Computed values

[BLYP] CuAl2-type Fe₂B: density of states N(E) averaged over approximately EF ± 0.2 eV = 0.816 states/eV per atom, spin polarisation in the vicinity of the Fermi level = -16.31 %, maximum spin magnetic moment on a single atom = 1.733 Bohr magnetons [experimental value: ordered moment = 1.9 μB (tetragonal CuAl2-type, for Fe)]
[PBEsol] L10 CoPt (P4/mmm), (110) surface, 7.5 Å film: density of states N(E) averaged over approximately EF ± 0.2 eV = 1.461 states/eV per atom, maximum spin magnetic moment on a single atom = 1.973 Bohr magnetons
[LDA] AlVSe2S2 (Pm), sheet, 1 layer (remark: doubtful): density of states N(E) averaged over approximately EF ± 0.2 eV = 0.411 states/eV per atom, spin polarisation in the vicinity of the Fermi level = 32.74 %
[WC] NaMoO₂ (R3̄m), (112̄0) facet, thickness t = 8.5 Å: density of states N(E) averaged over approximately EF ± 0.2 eV = 0.366 states/eV per atom